Calculated properties

- Ba4ZrO6 [R-3c]: SevenNet-0 (machine-learned potential) cell volume per atom 19.2 Å3/atom
- Al2 N1 P1 [R3m]: PW91 cell volume per atom 15.5 Å3/atom
- silicon [C2/m]: r²SCAN cell volume per atom 20.9 Å3/atom [measured: Si (Fd-3m): volume 20.02 Å³/atom (diffraction)]
- C1 Cr1 S1 [Pmn2$_1$]: SevenNet-l3i5 (machine-learned potential) (remark: doubtful: it relaxed to a cell whose proportions differ from the given one's by over 8%) cell volume per atom 11.2 Å3/atom
- rock-salt AgCl [Fm-3m]: GGA-PBEsol cell volume per atom 20.4 Å3/atom [measured: volume 21.33 Å³/atom (diffraction)]
- ordered Sn$_{0.5}$Ge$_{0.5}$Sb [R3m]: MACE-MPA-0 (machine-learned potential) cell volume per atom 32.7 Å3/atom
- ordered InSb$_{0.75}$As$_{0.25}$ [P$\bar{4}$3m]: GGA-PBEsol cell volume per atom 33.0 Å3/atom
- C3 Nb1 Ta1 Ti1 [Imm2]: MACE-MPA-0 (machine-learned potential) cell volume per atom 10.9 Å3/atom
- As1 Ga1 Ni2 [Pmn2$_1$]: MACE-MPA-0 (machine-learned potential) cell volume per atom 13.9 Å3/atom
- As2 Pb1 Si1 [R3m]: PET-OMat-S+D3(BJ) (machine-learned potential) cell volume per atom 28.5 Å3/atom
- In2Al3P4As [R3m]: PET-OMat-S+D3(BJ) (machine-learned potential) cell volume per atom 22.7 Å3/atom
- Al1 As6 Ga1 In4 [Cm]: r²SCAN cell volume per atom 26.4 Å3/atom
- LN-type zinc metatitanate: PET-OMat-S (machine-learned potential) cell volume per atom 10.6 Å3/atom
- S3 Th1 [P2$_1$/m]: MACE-MPA-0+D3(BJ) (machine-learned potential) cell volume per atom 24.3 Å3/atom
- ScSbSe2Te [R3m]: PBE+D3(BJ) cell volume per atom 26.6 Å3/atom
- C1 Si2 [Imma]: PET-OMat-S (machine-learned potential) cell volume per atom 12.5 Å3/atom
- spinel germanium(IV) nitride: GGA-PBEsol cell volume per atom 10.0 Å3/atom
- Ge5Si2C3 [R3m]: PET-OMat-S (machine-learned potential) cell volume per atom 15.4 Å3/atom
- ordered Sn$_{0.3}$Ge$_{0.4}$Si$_{0.3}$ [Cm]: GGA-PBEsol cell volume per atom 25.3 Å3/atom
- As3 B1 Ga1 In4 P3 [Cm]: GGA-PBEsol cell volume per atom 23.0 Å3/atom
- platinum [Cmcm]: GGA-PBEsol cell volume per atom 15.1 Å3/atom [measured: Pt (Fm-3m): volume 15.09 Å³/atom (diffraction)]
- Ba2 H3 N1 O6 [P$\bar{6}$2m]: PBE+D3 cell volume per atom 13.3 Å3/atom [measured: volume 13.09 Å³/atom (150 K, diffraction)]
- ordered Sn$_{0.5}$Ge$_{0.5}$Sb$_2$Te$_4$ [P2/m]: PET-OMat-S (machine-learned potential) cell volume per atom 30.8 Å3/atom
- Ge6 V1 W2 [C2/m]: GGA-PBEsol cell volume per atom 14.7 Å3/atom
- Si5GeN8 [I-4]: PET-OMat-S (machine-learned potential) cell volume per atom 10.1 Å3/atom
- zinc-blende gallium(III) arsenide [F$\bar{4}$3m]: GGA-PBE (remark: doubtful) cell volume per atom 23.7 Å3/atom [measured: volume 22.59 Å³/atom (diffraction)]
- Co2 Ga2 Mn3 N2 Zn1 [Fmmm]: PET-OMat-S (machine-learned potential) cell volume per atom 11.3 Å3/atom
- S1 Se1 Sn1 [P2$_1$/m]: PET-OMat-S+D3(BJ) (machine-learned potential) cell volume per atom 24.3 Å3/atom
- germanium [P4$_3$2$_1$2]: PET-OMat-S (machine-learned potential) cell volume per atom 21.7 Å3/atom [measured: volume 20.45 Å³/atom (diffraction)]
- Pb3GeSi8 [Cm]: GGA-PBEsol cell volume per atom 24.4 Å3/atom
- ordered GaAs$_{0.75}$P$_{0.25}$ [P$\bar{4}$3m]: GFN1-xTB (tight binding) cell volume per atom 23.6 Å3/atom
- shcherbinaite (vanadium(V) oxide): GGA-PBEsol cell volume per atom 12.6 Å3/atom [measured: volume 12.65 Å³/atom (diffraction)]